We ran r2SCAN+rVV10 on ClF2 in P1 and found that its volume per atom is 17.8 Å^3/atom.
When Ta2CrRh in Fm-3m is calculated with r2SCAN, the formation energy is -0.17 eV atom⁻¹.
When TlAgCd2Se4 in I-42m is calculated with PBEsol, the density is 6.26 g/cm3 and the density of states at the Fermi energy is 0.00 per eV per atom.
When MnCoNiAl in F-43m is calculated with r2SCAN, the formation energy is -0.50 eV atom⁻¹.
We ran r2SCANh on LiBO2 in R3 and found that its volume per atom is 11.0 Å^3/atom. Experimentally, LiBO2 (P21/c) has a volume of 9.26 Å³/atom (diffraction).
When NaPt2Ga in P6_3/mmc (nonmagnetic calculation) is calculated with r2SCAN, the formation energy is -0.41 eV atom⁻¹.
When Nb6Fe16Al4Si3 in I4/mmm is calculated with r2SCAN, the volume per atom is 13.3 Å^3/atom.
When Li2CoTcO4 in Cm is calculated with r2SCAN+U, the volume per atom is 9.3 Å^3/atom.
When BaTa2Se3S in Cmm2 is calculated with r2SCAN+rVV10, the rigidity modulus is 37 GPa and the Young's modulus E is 94 GPa.
We ran r2SCAN on NpSeS in Cmcm (remark: the magnetic order is undecided) and found that its total magnetic moment per atom is 1.25 Bohr magnetons per atom.
We ran r2SCAN on CsBH4S4 in I-4 and found that its formation energy is -0.55 eV atom⁻¹.
We ran r2SCAN on ZrTc2 in P6_3/mmc and found that its bulk modulus B is 228 GPa.
We ran r2SCAN on CaMnSi in I4/mmm and found that its total magnetic moment per atom is 0.00 Bohr magnetons per atom.
When Fe8Co3Pd5 in Pm-3m is calculated with r2SCAN, the density is 9.13 g/cm3, the cohesive energy is 4.51 eV atom⁻¹ and the density of states at the Fermi energy is 1.136 per eV per atom.
When HoCo2Ge2 in I4/mmm is calculated with PBE (remark: 4f moments left out), the total magnetic moment per atom is 0.00 Bohr magnetons per atom. Experiment gives HoCo2Ge2 (I4/mmm) a saturation moment per atom of 1.78 μB (in a saturating field, along c, 1.85 K, SQUID magnetization isotherm up to 70 kOe).
We ran HSE06 on RbYO2 in P6_3/mmc and found that its total magnetic moment per atom is 0.00 Bohr magnetons per atom.